Q: What does r2SCAN meta-GGA give for the (110) surface plane of yttrium aluminum silicide (YAlSi) [I4₁md, #109] (4.3 Å thick film)?
A: The density of states within about 0.2 eV of the Fermi energy is 0.337 states/eV per atom.

Q: What does r²SCAN+D3(BJ) give for Cu2SnCl6 [R3]?
A: The hole conductivity effective mass (directional harmonic mean) is 3.618 m0.

Q: What does WC give for the (010) surface plane of lithium metatitanate [C2/c, #15] (12.8 Å thick film) (remark: doubtful: it includes the strain energy of another functional's geometry)?
A: The surface energy γ is 2.24 J/m2.

Q: What does HSEsol give for the (001) surface plane of vanadium aluminum fluoride (VAlF₅) [Immm, #71] (3.8 Å thick film) (remark: doubtful: it includes the strain energy of another functional's geometry)?
A: The surface energy γ is 1.15 J/m2.

Task: estimate the optB86b-vdW result for cesium potassium selenide (CsKSe₅) [Cm, #8].
Answer: calculated largest Eg near the Fermi energy 0.762 eV and calculated energy gap between occupied and unoccupied states 0.762 eV

Q: What does MS0 give for a neutral Pd vacancy (5-fold site) in lanthanum palladium gold arsenide (La₂Pd₃AuAs₄) [P4̄m2, #115] (30-atom cell, chemical potentials of the pure elements) (remark: doubtful: it includes the strain energy of another functional's geometry)?
A: The formation energy E_f is 1.76 eV.

Q: What does HSE12 give for perovskite SrHfS3 [Pnma]?
A: The calculated largest Eg near the Fermi energy is 2.583 eV and the calculated energy gap between occupied and unoccupied states is 2.583 eV.

In experiments on GdZnPO (R-3m), a = 3.918, c = 30.531 Å (single crystal, 300 K, single-crystal X-ray diffraction).
Task: estimate the DFT (PBEsol) result for GdZnPO [R3̄m, #166].
Answer: lattice constant a 3.879 Å, c-axis length 30.16 Å, density 6.835 g/cm^3, average nearest-neighbour interatomic distance 2.317 Å and minimum atomic pair distance r_min 2.274 Å

Q: What does HSE06 hybrid DFT give for YSO [Cmce, #64]?
A: The calculated minimum vertical band gap is 3.094 eV.

Q: What does SCAN+rVV10 give for Nb₃W intermetallic [R3̄m, #166]?
A: The calculated E_gap is 0.00 eV.

Q: What does DFT (PBEsol) give for a neutral Pd vacancy (8-fold site) in palladium tin antimonide (Pd₇SnSb₂) [I4/mmm, #139] (supercell of 30 atoms)?
A: The density of states within about 0.4 eV of the Fermi energy is 0.357 states/eV per atom.

Task: estimate the HSE06 hybrid DFT result for the (110) surface plane of MgYPdAg intermetallic [F4̄3m, #216] (16.8 Å thick film).
Answer: calculated E_gap 0.00 eV

Q: What does DFT (PBEsol) give for the (110) surface plane of chromium manganese ruthenium antimonide (CrMnRuSb) [F4̄3m, #216] (6.5 Å thick film)?
A: The average nearest-neighbour interatomic distance is 2.563 Å, the geometric slab thickness excluding atomic radii is 5.010 Å and the minimum atomic pair distance r_min is 2.459 Å.

Task: estimate the HSE06 hybrid DFT result for the (100) surface of Au4Ag3In2 [C2/m] (8.8 Å film).
Answer: workfunction 4.19 eV

Task: estimate the DFT-LDA result for the (111) surface of Mg2C [Fm-3m] (9.4 Å film).
Answer: E_vac − E_CBM 1.95 eV

Q: What does HSE06+D3(BJ) give for a Zn-on-In substitution (site 2 of 2) in ε-indium(II) selenide (1 in every 16 substituted) (remark: doubtful: it includes the strain energy of another functional's geometry)?
A: The substitution energy E_sub is 0.87 eV.